According to sX-LDA, triclinic ordered In0.5Al0.25Ga0.25Se in P1, No. 1 has a calculated smallest direct gap of 1.114 eV.

At the HSE06 hybrid DFT level, BaMg2Sb2 in I4/mmm shows a calculated smallest direct gap of 1.251 eV.

According to HSE06 hybrid DFT, rhombohedral SrBi2ZrO6 in R3, No. 146 (2 GPa) has a calculated smallest direct gap of 4.250 eV.

At the HSE06 hybrid DFT level, rhombohedral NaBi2TaO6 in R3, No. 146 shows a calculated smallest direct gap of 4.375 eV.

At the DD-PBE0 level, trigonal ordered Cd0.5Zn0.5S in P3m1, No. 156 shows a calculated smallest direct gap of 2.512 eV.

According to HSE12s+SOC, rhombohedral ordered Sn0.4Si0.6 in R-3m, No. 166 has a calculated smallest direct gap of 0.296 eV.

According to r2SCAN meta-GGA, trigonal MgCd2O3 in P-3m1, No. 164 has a calculated smallest direct gap of 1.206 eV.

At the HSE06 hybrid DFT level, tetragonal ordered Sn0.1Ge0.9 in I-4m2, No. 119 (remark: doubtful) shows a calculated smallest direct gap of 0.302 eV. When Sn0.1Ge0.9 (alloy, Fd-3m) is measured, the smallest direct gap is 0.53 eV (film, 59 nm, 82 K, photovoltage spectroscopy).

At the HSE06 hybrid DFT level, trigonal In2AlN3 in P-3m1, No. 164 ((0001) in-plane biaxial strain of +1.6%) shows a calculated smallest direct gap of 2.153 eV.

At the DFT-LDA level, trigonal BeZn2Se2Te in P3m1, No. 156 shows a calculated smallest direct gap of 1.337 eV.

At the DD-r2SCANH+SOC level, YAlO3 in Imma (-2% uniaxial strain along [100]) shows a calculated smallest direct gap of 7.243 eV.

At the WC level, tetragonal Y2O2Te in I4/mmm, No. 139 (2.5 GPa) shows a calculated smallest direct gap of 2.282 eV.

According to HSE06 hybrid DFT, SrNbNO2 in I4cm (+1% uniaxial strain along [110], other dimensions held) has a calculated smallest direct gap of 2.913 eV, an energy relative to the unstrained cell of 1.163 meV/atom and a uniaxial stress, positive in tension of 2.805 GPa. Measurements on unstrained SrNbNO2 (alloy, I4/mcm) find a band gap of 1.9 eV (optical absorption edge).

At the PBEsol0 level, tetragonal ordered Mg0.25Zn0.75Te in P-4m2, No. 115 shows a calculated smallest direct gap of 2.907 eV. In the lab, Mg0.25Zn0.75Te (alloy, F-43m) shows a band gap of 2.4 eV (UV-vis-NIR transmittance).

At the HSE06 hybrid DFT level, zircon-type BiVO4 shows a calculated smallest direct gap of 3.747 eV.

At the r2SCAN meta-GGA level, triclinic BaPtS6 in P-1, No. 2 shows a calculated smallest direct gap of 1.699 eV.

According to HSE06 hybrid DFT, BaCuSb in P-6m2 has a calculated smallest direct gap of 1.221 eV.

According to MS0, trigonal TiPtS3Se in P3m1, No. 156 ((0001) in-plane biaxial strain of +0.8%) has a calculated smallest direct gap of 0.323 eV.

According to r2SCAN meta-GGA, Mg3Cd2Se5 in I-4m2 (on the lattice of Mg3Hg2Se5) has a calculated smallest direct gap of 2.044 eV.

According to r2SCAN meta-GGA, tetragonal ordered Rb2S0.5Se0.5 in P4/mmm, No. 123 has a calculated smallest direct gap of 2.264 eV.

At the HSE06 hybrid DFT level, orthorhombic Li2GeTe3 in Imm2, No. 44 shows a calculated smallest direct gap of 0.719 eV and a hole mass (harmonic mean over directions) of 0.754 m_e.

According to PBEsol+D3(BJ)+U, LaBi2O4Cl in P4/mmm has a calculated smallest direct gap of 1.395 eV. Experimentally, LaBi2O4Cl (P21/c) has a band gap of 2.79 eV (powder, optical absorption edge).

At the DFT-LDA level, cinnabar-type HgO shows a calculated smallest direct gap of 1.514 eV.

According to GW (G0W0 from HSE06), orthorhombic ordered Sc0.5Ga0.5N in Cmmm, No. 65 has a calculated smallest direct gap of 2.277 eV.

At the HSE06 hybrid DFT level, rock-salt NaBr in Fm-3m, No. 225 ([110], [001] shear strain component = +3.38%) shows a calculated smallest direct gap of 5.267 eV, an energy relative to the unstrained cell of 0.985 meV/atom and a shear stress of 0.347 GPa. As measured, unstrained NaBr (NaCl structure, Fm-3m) has a band gap of 7.5 eV.

At the B1WC level, antiperovskite Ca3SnO ((111) in-plane biaxial strain of -0.75%) shows a calculated smallest direct gap of 0.555 eV, an energy relative to the unstrained cell of 1.469 meV/atom and a mean in-plane stress, positive in tension of -1.183 GPa.

According to GGA-PBEsol, rhombohedral K3RbBeSb2 in R3m, No. 160 has a calculated smallest direct gap of 1.101 eV.

At the RS-DDH level, orthorhombic ordered KCl0.2I0.8 in Immm, No. 71 shows a calculated smallest direct gap of 6.389 eV.

According to HSE12, orthorhombic InAl2As3 in Imm2, No. 44 has a calculated smallest direct gap of 2.185 eV.

According to HSE06 hybrid DFT, Y2CN2O2 in P-3m1 (+4.5% shear strain between [11-20] and [1-100]) has a calculated smallest direct gap of 5.181 eV.

According to DFT-LDA, YGaN2 in P-4m2 (+0.5% uniaxial strain along [100]) has a calculated smallest direct gap of 1.841 eV.

At the PBEsol+D3(BJ) level, cubic Li3SbS4 in P-43m, No. 215 ((001) in-plane biaxial strain of +0.5%) shows a calculated smallest direct gap of 1.262 eV.